First-principles data

* Pt₇Te₆ (R-3m, #166): r2SCAN+D4 net magnetization 0.00 μ_B/atom
* BaAgCrTeO₆ (R3, #146): r²SCAN net magnetization 0.30 μ_B/atom
* BeHfN₂ (R-3m, #166): r²SCAN atomic volume 12.3 Å^3/atom
* Ac₂MgO₄ (I4/mmm, #139): r2SCAN, of the electrons alone, at long wavelengths optical anisotropy Δn 0.046, index of refraction 2.065
* CsCuO₂ (Cmcm, #63), temperature: 600, bands: hse06, carriers: holes, doping: 19: perturbation theory (r2SCAN+U) electronic dielectric constant supplied to AMSET 3.7
* sinoite (Si₂ON₂): r2SCAN+rVV10 shear modulus G 101 GPa, tensile modulus 239 GPa; vs measured: shear modulus = 90.6 GPa (polycrystal, 100% dense, ultrasonic pulse-echo overlap and resonance), Young's modulus = 230 GPa (ceramic, extrapolated to zero porosity, MgO additive, ultrasonic phase comparison)
* BaCuGe (P6₃/mmc, #194), spin-orbit: if heavy: anisotropic Eliashberg theory in r2SCAN superconducting transition temperature from anisotropic Eliashberg theory in r2SCAN, including any correction for spin-orbit coupling 0.8 K
* WBe₂ (P6₃/mmc, #194): r²SCAN atomic volume 10.4 Å^3/atom
* CuScOSe (P4/nmm, #129), temperature: 600, bands: hse06, doping: 21: Boltzmann transport at a constant relaxation time (r2SCAN's bands fitted to HSE06's, with spin-orbit coupling) CRTA Seebeck coefficient α at an n-type doping level of 10²¹ cm⁻³ and 600 K -162 uV/K, m*_cond (n-type, n = 10²¹ cm⁻³, T = 600 K) 1.31 m0, Nv*K* at 600 K for an electron density of 10²¹ cm⁻³ 4.2, doping-optimized n-type power factor at 600 K for a 10 fs scattering time 56.4 μW/(cm K²), n-type PF_max (best axis, 600 K, τ = 10 fs) 70.9 μW/(cm K²), n-type power factor anisotropy at 600 K (best-axis peak over worst-axis value at the same doping) 1.5
* Ca2Pr3As4Br (R-3m): HSE (remark: 4f levels left out) calculated VBM–CBM gap 0.14 eV
* CuSi₂ (Fm-3m, #225): r²SCAN atomic volume 14.7 Å^3/atom
* CaMgCd₂Te₄ (Pmn2₁, #31): Meep, on r2SCAN with the gap of HSE06 polarization extinction ratio (PER) of the wire grid at 248 nm 47.5 dB, transmission of the wire grid at 248 nm 42 %
* Co₄Sn₃Sb₆S₃ (R-3, #148), temperature: 300: r²SCAN largest principal value of the r2SCAN BTE lattice thermal conductivity tensor at 300 K 1.96 W/m-K, average LTC at 300 K excluding isotope scattering, from r2SCAN Boltzmann transport calculations 1.68 W/m-K, four-phonon scattering fraction for heat-carrying modes at 300 K from the Boltzmann transport equation with r2SCAN 19.1 %, thermal-conductivity-weighted median phonon mean free path at 300 K from r2SCAN BTE calculations 37.2 nm, lattice thermal conductivity along the a axis at 300 K from the Boltzmann transport equation with r2SCAN 1.52 W/m-K, component of the lattice thermal conductivity tensor along b at 300 K (DFT-r2SCAN, BTE) 1.52 W/m-K
* Y8ZnHf7N16 (R-3m): r²SCAN ΔHf -1.86 eV per atom
* Ce₂CdN₂Se₂ (P4₂/nmc, #137): r²SCAN lattice thermal conductivity along the a axis at 300 K from the Boltzmann transport equation with r2SCAN 7.10 W/m-K, component of the lattice thermal conductivity tensor along b at 300 K (DFT-r2SCAN, BTE) 7.10 W/m-K, κL,c(300 K) from DFT (r2SCAN) + phonon BTE 1.87 W/m-K, thermal-conductivity-weighted median phonon mean free path at 300 K from r2SCAN BTE calculations 12.9 nm, average LTC at 300 K excluding isotope scattering, from r2SCAN Boltzmann transport calculations 5.41 W/m-K, four-phonon scattering fraction for heat-carrying modes at 300 K from the Boltzmann transport equation with r2SCAN 8.0 %
* FeAuO₂ (R-3m, #166): r2SCAN+U K0 165 GPa